Simulation summary

When LiFeP (lithium iron phosphide) in P4/nmm is calculated with r²SCAN+rVV10, the average volume per atom is 14 Å³/atom. We ran r²SCAN+rVV10 on Li2SnGeS4 in Fmm2 and found that its average volume per atom is 20 Å³/atom. We ran r2SCAN on LiPS2 in Cc and found that its average volume per atom is 19 Å³/atom. When BaHgGe2Se6 in P1 is calculated with r2SCAN, the average volume per atom is 29 Å³/atom. We ran r2SCAN on ordered LiI0.5Br0.5 in I-42d and found that its average volume per atom is 29 Å³/atom. When Na8PdBi7Sb2 in Pm is calculated with r²SCAN+rVV10, the average volume per atom is 27 Å³/atom. Experiment gives PNCl2 (Pnma) a volume of 23.65 Å³/atom (diffraction). When phosphorus nitride dichloride in I-42d is calculated with r²SCAN+D4, the average volume per atom is 23 Å³/atom. Measurements on AgTe (Pnma) find a volume of 25.74 Å³/atom (diffraction). When AgTe in P21/c is calculated with r²SCAN+rVV10, the average volume per atom is 26 Å³/atom. We ran r2SCAN on In5Sn3 intermetallic in Cmcm and found that its average volume per atom is 30 Å³/atom. We ran rev-vdW-DF2 on Cs2RbCl2 (cesium rubidium chloride) in R-3m and found that its average volume per atom is 50 Å³/atom. When LiN2 (lithium nitride) in P63/mmc is calculated with r2SCAN, the average volume per atom is 9 Å³/atom. Measurements on KLiTe (P4/nmm) find a volume of 30.12 Å³/atom (diffraction). When KLiTe (potassium lithium telluride) in P4/nmm is calculated with r²SCAN+rVV10, the average volume per atom is 29 Å³/atom. When VTe4I in P-1 is calculated with r²SCAN+D4, the average volume per atom is 32 Å³/atom. When LaCoSi2 (lanthanum cobalt silicide) in Cmcm is calculated with r2SCAN, the average volume per atom is 18 Å³/atom. In experiments on LiSH (Ama2), the volume is 15.90 Å³/atom (diffraction). We ran r2SCAN on lithium bisulfide in Cc and found that its average volume per atom is 16 Å³/atom. Experiment gives As2O5 (P212121) a volume of 12.07 Å³/atom (diffraction). When As2O5 in P212121 is calculated with r²SCAN+rVV10, the average volume per atom is 12 Å³/atom. When LiCaAuSb in F-43m is calculated with r2SCAN, the average volume per atom is 22 Å³/atom. We ran r2SCAN on caesium cyanide in Pmmn and found that its average volume per atom is 31 Å³/atom. When Ti6MoGe (titanium molybdenum germanide) in R-3m is calculated with r2SCAN, the average volume per atom is 16 Å³/atom. We ran r²SCAN+rVV10 on Ra2SrBr6 (radium strontium bromide) in P-62m and found that its average volume per atom is 33 Å³/atom. We ran r2SCAN on KC2N2I in C2/m and found that its average volume per atom is 25 Å³/atom. When LaPd2Pt2Cd4 intermetallic in I4/mmm is calculated with PBEsol, the average volume per atom is 19 Å³/atom. When K2(NO3)I in R3m is calculated with r2SCAN, the average volume per atom is 25 Å³/atom. When ordered Mg0.5Cd0.5Br2 in R-3m is calculated with optB86b-vdW, the average volume per atom is 28 Å³/atom.